Calculated properties

PBEsol gives CaRhO$_{6}$I in P312, #149 (remark: doubtful) a hole mass (harmonic mean over directions) of 2.263 m_e.
PET-OMAD-S (machine-learned potential) gives A15 Mo$_{3}$Ga a longitudinal speed of sound in a polycrystal of 6.267 km/s, a transverse speed of sound in a polycrystal of 3.492 km/s and an elastic Debye temperature of 471.5 K.
optB88-vdW gives GaAlBi2 in I-42d an elastic constant C11 of 54.70 GPa, an elastic constant C12 of 26.69 GPa, an elastic constant C13 of 26.68 GPa, an elastic constant C33 of 55.09 GPa and an elastic constant C44 of 25.89 GPa.
r2SCAN gives Co$_{2}$FeCu$_{7}$ in Pm, #6 a formation energy of 0.06 eV/atom.
PBEsol predicts that Ta$_{2}$W$_{4}$Ti in R-3m, #166 has a density of states within about 0.2 eV of the Fermi level of 0.965 states/eV per atom, a shear modulus (Hill average) of 83.74 GPa, a Young's modulus (Hill average) of 226.3 GPa, an elastic constant C11 of 364.6 GPa, an elastic constant C12 of 197.5 GPa and an elastic constant C13 of 194.3 GPa.
GLLB-SC gives BeCdSe$_{2}$ in Cm, #8 (at 1 GPa) a calculated band gap of 2.72 eV.
PET-OMat-S (machine-learned potential) gives AuCoPd2As2 in P-4m2 a volume of 16.0 Å³/atom.
TASK gives CuAu-I ordered In$_{0.5}$Ga$_{0.5}$As in P-4m2, #115 a calculated smallest direct gap of 0.813 eV. Experimentally, In0.5Ga0.5As (alloy, F-43m) has a band gap of 0.81 eV.
PET-OMat-S (machine-learned potential) gives CrPdFe$_{4}$ in F-43m, #216 a volume of 12.5 Å³/atom.
DD-RSH-CAM predicts that ordered Ga$_{0.25}$Al$_{0.75}$N in C2/m, #12 (at 12 GPa) has a calculated smallest direct gap of 6.037 eV. Experimentally, Ga0.25Al0.75N (alloy, wurtzite, P63mc) has a band gap of 5.25 eV (film, 300 K, deep-UV photoluminescence).
HISS+SOC predicts that zinc pyroarsenate in C2/c, #15 has a calculated band gap of 5.48 eV.
HSE06 predicts that vanadium monoselenide in P6$_{3}$/mmc, #194 ([0001] axis strained uniaxially by +2%) (remark: not the ground state) has a largest spin moment on one atom of 2.743 μB, an energy relative to the unstrained cell of 2.919 meV/atom and a uniaxial stress, positive in tension of 2.405 GPa.
r2SCAN gives LuGaAl$_{2}$Se$_{6}$ in R3m, #160 a lowest optical phonon at the zone centre (negative if imaginary) of 14.49 cm⁻¹.
PBEsol gives Z phase (NbCrN) a lowest optical phonon at the zone centre (negative if imaginary) of 138.8 cm⁻¹.
N12 predicts that PbCdSn$_{2}$Se$_{4}$ in Pmmm, #47 (applied [100]–[010] shear of +2.25%) has a lowest optical phonon at the zone centre (negative if imaginary) of -56.65 cm⁻¹.
PET-OMAD-S (machine-learned potential) gives Al2Se2Te in Immm a formation energy of -0.57 eV/atom.